Calculated properties

When GaCd$_2$AgS$_4$ in #121 is calculated with r2SCAN meta-GGA, the volume is 23.4 Å³ per atom. In the lab, GaCd2AgS4 (Pmn21) shows a volume of 23.30 Å³/atom (293 K, diffraction).
We ran r2SCAN meta-GGA on NaP in #19 and found that its volume is 21.3 Å³ per atom. When it is measured, the volume is 21.60 Å³/atom (diffraction).
We ran r2SCAN meta-GGA on CdSb$_2$O$_6$ in #162 and found that its volume is 12.8 Å³ per atom.
We ran r2SCAN+U on CuMnTeO6 in P42nm and found that its volume is 10.4 Å³ per atom.
We ran r2SCAN+rVV10 on BiMgBa$_2$As in #36 and found that its volume is 36.0 Å³ per atom.
When Sr$_2$LiSiO$_4$F in #11 is calculated with r2SCAN meta-GGA, the volume is 12.6 Å³ per atom.
When PuI3 in Cmcm is calculated with r2SCAN+rVV10, the volume is 37.5 Å³ per atom.
We ran r2SCAN meta-GGA on Ag$_3$CsS$_2$ in #12 and found that its volume is 24.4 Å³ per atom. In the lab, it shows a volume of 24.09 Å³/atom (diffraction).
When AlInCu$_2$Te$_4$ in #121 is calculated with r2SCAN+rVV10, the volume is 28.4 Å³ per atom.
When Mo$_3$Te$_4$Se$_2$ in #156 is calculated with r2SCAN+rVV10, the volume is 24.6 Å³ per atom.
When SnHgCuAgS$_4$ in #82 is calculated with r2SCAN meta-GGA, the volume is 22.9 Å³ per atom.
We ran r2SCAN meta-GGA on CuRhS$_2$O$_8$ in #12 and found that its volume is 11.5 Å³ per atom.
We ran r2SCAN meta-GGA on Na2PtO2 in Immm and found that its volume is 13.5 Å³ per atom. Experiment gives it a volume of 13.71 Å³/atom (diffraction).
We ran r2SCAN+rVV10 on CsCu2Br3 in Cmcm and found that its volume is 27.9 Å³ per atom. Measurements on it find a volume of 29.52 Å³/atom (diffraction).
When Er2(SeO3)3 in P-1 is calculated with r2SCAN meta-GGA, the volume is 14.9 Å³ per atom. Experimentally, Er2(SeO3)3 (P-1) has a volume of 14.99 Å³/atom (diffraction).
We ran r2SCAN+U on V$_2$FeO$_6$ in #15 and found that its volume is 13.6 Å³ per atom.